formula; space group; system; expt.; functional; remark; result
CBiO3; R-3m; 2D form, 1 layer thick; -; HISS; -; valence band maximum below the vacuum level 6.18 eV
Au12Cu3Zn; P4/mmm; -; -; r²SCAN; -; electronic density of states near the Fermi level (within about 0.4 eV) 0.282 states/eV per atom
Mg2CdHf3N6; P31m; -; -; HSE; -; formation energy -1.23 eV/atom
La2Rh4ZnGa3; P-4m2; V_{Ga} (q = 0) center (5-fold site), 30-atom supercell, referenced to the pure elements; -; HSE; doubtful: it includes the strain energy of another functional's geometry; ΔEf 2.58 eV
Y4Ni3Bi8; P-4m2; neutral Ni interstitial, 30-atom cell; -; optB86b-vdW; -; electronic density of states near the Fermi level (within about 0.4 eV) 0.579 states/eV per atom
YNi2Al2; I4/mmm; (100) face, 8.1 Å thin film; -; GGA-PBEsol; -; electron work function 4.13 eV
SrPS3; P21/c; -; a = 6.643, b = 7.557, c = 11.397 Å (on the paper's own axes); HSE; -; "unit-cell parameter a 6.757 angstrom; unit-cell parameter b 7.648 angstrom; c-axis length 11.45 angstrom; angle β between the conventional lattice vectors a and c 124.3 °"
LaAuZn2Ge; I4mm; -; -; GGA-PBEsol; -; frequency of the lowest Γ-point optical mode (negative values denote imaginary frequencies) 62.96 cm⁻¹
In2Al3N5; C2; -; -; r²SCAN; -; "calculated max. energy gap near EF 2.237 eV; calculated electronic gap between occupied and empty levels 2.237 eV"
NaRhSe2; R-3m; (11-20) face, 9.4 Å thin film; -; HSE; -; calculated energy band gap 0.53 eV
Pd5Zn4Al; P4/mmm; (101) face, 9.0 Å thin film; -; r²SCAN; -; electronic density of states near the Fermi level (within about 0.2 eV) 0.405 states/eV per atom
BaGdCl5; C2/c; Gd_{i} (q = 0) center, 28-atom host supercell; -; HISS; -; "calculated max. energy gap near EF 3.731 eV; calculated electronic gap between occupied and empty levels 0.209 eV; cell spin magnetic moment 38 μ_B; largest local spin magnetic moment μ_spin 7.398 μ_B"
GeSe2; Fdd2; Rh_{Ge} center (site 2 of 2), substituted fraction x = 1/12; -; GGA-PBEsol; -; "cell spin magnetic moment 1 μ_B; largest local spin magnetic moment μ_spin 0.359 μ_B"
Sc4InAlN6; P2/m; V_{N} (q = 0) center (site 2 of 4), 24-atom supercell, referenced to the pure elements; -; GGA-PBEsol; -; ΔEf 2.66 eV
Cu2GaAsSe4; I-42m; (100) face, 5.7 Å thin film; -; HSE; -; calculated energy band gap 0.53 eV
NbMoSe4; -; V_{Mo} (q = 0) center in a sheet, 36-atom supercell, referenced to the pure elements; -; HSE; doubtful: it includes the strain energy of another functional's geometry; ΔEf 4.89 eV
Sc2Ru3Al; Cmmm; (010) face, 13.1 Å thin film; -; r2SCAN+SOC; -; electronic density of states near the Fermi level (within about 0.2 eV) 0.865 states/eV per atom
Pb3Ga3Ge2SbO14; P321; Sc substituting for Pb, 1 in 6; -; r2SCAN+rVV10; -; energy of substitution -3.18 eV
HgSbTeI; Cm; -; -; PET-OMat-S (machine-learned potential); -; formation energy -0.24 eV/atom
Ir2CuZn5; I4/mmm; Ru_{Ir} center, substituted fraction x = 1/8; -; HSE; -; energy of substitution 0.34 eV
Fe2Ge; I4/mmm; (101) face, 11.3 Å thin film; -; GGA-PBEsol; -; "electronic density of states near the Fermi level (within about 0.2 eV) 0.743 states/eV per atom; electron spin polarization in an energy window around EF -24.84 %; largest local spin magnetic moment μ_spin 2.433 μ_B"
GeCu2O4; C2/c; Au_{Cu} center, substituted fraction x = 1/8; -; r²SCAN; -; energy of substitution 2.56 eV
PtSTe; Cm; -; -; r2SCAN+D3(BJ); -; "density ρ 8.571 g/cc; nearest-neighbor distance averaged over all atoms 2.487 angstrom; unit-cell parameter a 12.84 angstrom; unit-cell parameter b 3.774 angstrom; c-axis length 8.709 angstrom; angle β between the conventional lattice vectors a and c 102.3 °"
Ni3Au2CuSn6; P-31m; -; -; GGA-PBEsol; -; electronic density of states near the Fermi level (within about 0.4 eV) 0.431 states/eV per atom